Simulation summary

Q: What does PBEsol give for NiFe in R-3m?
A: The net moment is 1.57 μB/atom.
Experimentally, Fe0.5Ni0.5 (alloy, Fm-3m) has a saturation moment per atom of 1.69 μB (experimental value quoted from Swartzendruber et al.).

Task: estimate the LAK result for kappa-Fe3AlC in Pm-3m.
Answer: net moment 1.22 μB/atom